Crystal & Space group & Case & Functional & Result & observed \\
\hline
RuPSe & P2$_{1}$/c & at a pressure of 12 GPa & PET-MAD-S 1.6 (machine-learned potential) & lowest zone-center optical phonon frequency (negative if imaginary) 134.8 cm^-1 & - \\
Fe$_{2}$Pd$_{2}$Al & R-3m & - & r²SCAN & lowest zone-center optical phonon frequency (negative if imaginary) 144.4 cm^-1 & - \\
AgBC4N4 & P-43m & -2% uniaxial strain along [001] & GGA-PBEsol & lowest zone-center optical phonon frequency (negative if imaginary) 52.93 cm^-1; one-third of the trace of the high-frequency dielectric tensor 2.635; n$_{∞}$ (orientational average) 1.623; signed birefringence (n$_{ε}$ − n$_{ω}$) -0.015 & - \\
Ba$_{2}$Sr$_{3}$Pd & Immm & (001)-plane biaxial strain: -0.8% & GGA-PBEsol & lowest zone-center optical phonon frequency (negative if imaginary) 30.05 cm^-1 & - \\
LiInS$_{2}$ & R-3m & - & GGA-PBEsol & lowest zone-center optical phonon frequency (negative if imaginary) 147.1 cm^-1; one-third of the trace of the high-frequency dielectric tensor 6.867; n$_{∞}$ (orientational average) 2.620 & LiInS2 (Pna21): refractive index 2.2824 (at 532 nm, middle principal value, 293 K) \\
Pb$_{5}$SnS$_{5}$Se & P3m1 & (0001)-plane biaxial strain: +1.2% & GGA-PBEsol & lowest zone-center optical phonon frequency (negative if imaginary) 28.21 cm^-1 & - \\
ordered Si$_{0.5}$Sn$_{0.5}$ & P6$_{3}$mc & (0001) plane strained biaxially by +2%, remaining dimensions unchanged & PET-OMAD-S (machine-learned potential) & lowest zone-center optical phonon frequency (negative if imaginary) 27.73 cm^-1 & - \\
Sr2PdPtP2 & Pc & - & r²SCAN & lowest zone-center optical phonon frequency (negative if imaginary) 77.00 cm^-1 & - \\